Calculated properties

intermetallic WRu2In [Fm-3m, #225], lattice fixed to that of WRu2Al / PET-MAD-S 1.6 (machine-learned potential) / K0: 347 GPa
Pb2SnSTe2 [P-3m1, #164] / DFT-HSE06 / calculated min. direct gap: 0.589 eV
ScInAlN3 [P3m1] / DFT-PBEsol / direction-averaged n(0): 2.868 / ne − no: -0.005
indium phosphide (InP), under an applied pressure of 4 GPa / DFT-r2SCAN / CBM effective mass: 0.09 mₑ [measured: InP (F-43m) at ambient pressure: electron mass = 0.08 m_e (300 K)]
β-brass (CuZn) [Pm-3m], +2% biaxial strain in the (111) plane, other dimensions held / DFT-PBEsol / nearest-neighbor distance averaged over all atoms: 2.520 angstrom / minimum first-shell distance around Zn: 2.520 angstrom / longest Zn–neighbour distance in the first coordination sphere: 2.564 angstrom
intermetallic MoW2 [P-3m1, #164] / DFT-PBE / average volume per atom: 16.1 A^3/atom
intermetallic TiMoCu2 [P4mm, #99] / DFT (LDA) / density of states within about 0.2 eV of the Fermi energy: 1.008 states/eV per atom / average band velocity magnitude at EF: 2.269 10⁵ m/s
intermetallic AlCu [P4/nmm, #129] / DFT-PBEsol / ρ_calc: 5.669 g/cm^3 / nearest-neighbor distance averaged over all atoms: 2.511 angstrom / a-axis lattice constant: 3.196 angstrom / cell length c: 5.191 angstrom / average nearest-neighbor distance at the 14-coordinate Al site: 2.789 angstrom [measured: AlCu (η, C2/m): density = 5.31 g/cm³]
rutile-type ruthenium dioxide, (001) biaxial strain, ε = +1.5% / PET-MAD-S 1.6 (machine-learned potential) / strain energy: 5.541 meV per atom / mean in-plane stress σ∥ (positive = tensile): 5.522 GPa
wurtzite mercury telluride [P63mc, #186], lattice fixed to that of CdTe / DFT (LDA) / K0: 51 GPa [measured: unstrained HgTe (zincblende, F-43m): bulk modulus = 43 GPa]
WTaC2 (tungsten tantalum carbide) [Imm2, #44], lattice fixed to that of WMoC2 / DFT-r2SCAN / density of states within about 0.2 eV of the Fermi energy: 0.527 states/eV per atom / average band velocity magnitude at EF: 3.601 10⁵ m/s / intraband plasma frequency ωp (isotropic average): 4.692 eV / directionally averaged resistivity–mean free path product: 9.720 10⁻¹⁶ Ω m²
rock-salt sodium fluoride [Fm-3m, #225], uniaxial strain ∥ [110]: -3%, transverse dimensions constant / PBE+D3 / CBM effective mass: 0.56 mₑ
2H-silver indium oxide / PET-OMAD-S (machine-learned potential) / single-crystal elastic constant C44: 10.28 GPa / νH: 0.385
rhombohedral antimony [R-3m, #166], +2% biaxial strain in (10-10), no Poisson relaxation / DFT-PBE / directionally averaged resistivity–mean free path product: 113.7 10⁻¹⁶ Ω m² / strain energy: 6.192 meV per atom / mean in-plane stress σ∥ (positive = tensile): 1.429 GPa
PbZnS2 (lead zinc sulfide) [P63mc, #186] / HSE06@PBE / calculated min. direct gap: 1.626 eV
intermetallic YPd2In [Fm-3m, #225] / DFT-PBEsol / density of states within about 0.2 eV of the Fermi energy: 0.504 states/eV per atom / average band velocity magnitude at EF: 6.673 10⁵ m/s / Hill-averaged shear modulus GH: 34.46 GPa / E_Hill: 94.29 GPa / single-crystal elastic constant C11: 150.8 GPa / single-crystal elastic constant C12: 103.3 GPa
In2PSb [P-4m2, #115] / DFT (LDA) / single-crystal elastic constant C44: 33.91 GPa / νH: 0.301 / empirically predicted hardness HV: 4.007 GPa / aggregate compressional wave velocity VP: 4.101 km/s / polycrystalline transverse sound velocity: 2.188 km/s / θD^el: 237.9 K
YRu2Si2 (yttrium ruthenium silicide) [I4/mmm, #139] / optB88-vdW / density of states within about 0.2 eV of the Fermi energy: 0.501 states/eV per atom
MoP [P-6m2] / DFT-r2SCAN (remark: without LO-TO splitting) / top zone-centre optical mode: 409 cm^-1 [measured: highest zone-centre phonon = 409 cm⁻¹ (single crystal, Raman at room temperature)]
intermetallic CaMg2Bi2 [P-3m1, #164], under an applied pressure of 1 GPa / GW (G₀W₀@PBEsol) / calculated min. direct gap: 1.142 eV
2H-SiC [P63mc], at 20 GPa / PET-MAD-S 1.6 (machine-learned potential) / average volume per atom: 9.5 A^3/atom [measured: SiC (P63mc) at ambient pressure: volume = 10.34 Å³/atom (diffraction)]
MgPbSe2 (magnesium lead selenide) [R-3m, #166] / GLLB-SC / calculated min. direct gap: 1.811 eV
germanium (Ge), (001) biaxial strain, ε = -0.75% / PW91 (remark: doubtful) / density of states within about 0.2 eV of the Fermi energy: 0.025 states/eV per atom
InAlPAs [Pmm2, #25], (001) biaxial strain, ε = -1.5% / HSE06@PBE / calculated min. direct gap: 1.861 eV